r²SCAN+rVV10 predicts that Ba2CuO3 [Immm] has a V/N of 16.8 Å³ per atom.
r²SCAN+rVV10 predicts that HfTi2N2 [Immm] has a V/N of 12.2 Å³ per atom.
DFT-r2SCAN predicts that NaCl-type ZnSe has a V/N of 18.8 Å³ per atom. Measurements on ZnSe (F-43m) find a volume of 22.55 Å³/atom (diffraction).
r²SCAN+U predicts that NaNiB3O7 [Cmme] has a V/N of 8.3 Å³ per atom.
DFT-r2SCAN predicts that ErCu2Ga2 [I4/mmm] has a V/N of 16.6 Å³ per atom.
r²SCAN+rVV10 predicts that InGe2Te3 [Immm] has a V/N of 27.4 Å³ per atom.
DFT-r2SCAN gives PtAu3 [P4/mmm] a V/N of 16.9 Å³ per atom.
DFT-r2SCAN predicts that YCoGa2 [Cmmm] has a V/N of 17.9 Å³ per atom.
DFT-r2SCAN predicts that Zn2Ge3O8 [C2/m] has a V/N of 10.4 Å³ per atom. When Zn2Ge3O8 (P4332) is measured, the volume is 10.65 Å³/atom (diffraction).
r²SCANh predicts that wurtzstannite Cu2CdGeS4 has a V/N of 19.8 Å³ per atom. Experimentally, it has a volume of 19.85 Å³/atom (diffraction).
r²SCAN+U predicts that BeGeN2 [I-42d] has a V/N of 9.2 Å³ per atom.
r²SCAN+U predicts that starovaite (KCu5V3O13) has a V/N of 12.0 Å³ per atom. In the lab, KCu5V3O13 (P-1) shows a volume of 12.09 Å³/atom (diffraction).
DFT-HSE06 predicts that CdBe4Te5 [I-4] has a V/N of 24.5 Å³ per atom.
r²SCAN+rVV10 predicts that ordered GeTe0.875Se0.125 [R3m] has a V/N of 26.8 Å³ per atom.
DFT-r2SCAN gives AlSb [F-43m] a V/N of 29.5 Å³ per atom. When it is measured, the volume is 28.86 Å³/atom (diffraction).
r²SCAN+U predicts that Ca2CrNbO6 [P21/c] has a V/N of 11.5 Å³ per atom.